DFT results

crystal & symmetry & case & experiment & method & remark & result \\
\hline
Nd2Te3 & Pnma & on the r2SCAN+rVV10 structure & Nd2Te3 (Th3P4 type, I-43d): band gap 0.6 eV & G₀W₀@r2SCAN & 4f levels left out & computed least direct gap 0.71 eV \\
GaTe2Tl & No. 140 & - & a = 8.429 Å & MS2 & - & lattice constant a 8.406 Å; lattice constant c 6.808 Å \\
L21 Co2GeMn & - & - & ordered moment 0.93 μB (for Co, XMCD), ordered moment 3.6 μB (L21, for Mn) & HSEsol & - & spin moment of Co 1.12 μB; spin moment of Mn 3.48 μB \\
tetragonal O3PbTi & - & - & a = 3.905, c = 4.152 Å (tetragonal, 298 K) & vdW-DF3-opt2 & - & lattice constant a 3.892 Å; lattice constant c 4.216 Å \\
K3YF6 & P21/c & - & - & MS2 & without LO-TO splitting & top optical phonon 459 cm-1 \\
CdI2-type Cl2V & - & - & a = 3.601, c = 5.835 Å (CdI2 type) & revTPSS & it relaxed far from the starting structure & lattice constant a 3.504 Å; lattice constant c 7.734 Å \\
AsGd & No. 225 & - & - & LAK & - & spin moment of Gd 7.05 μB \\
PrAs & Fm-3m & - & a = 6.01 Å (NaCl type, 298 K) & BLYP & - & lattice constant a 6.195 Å \\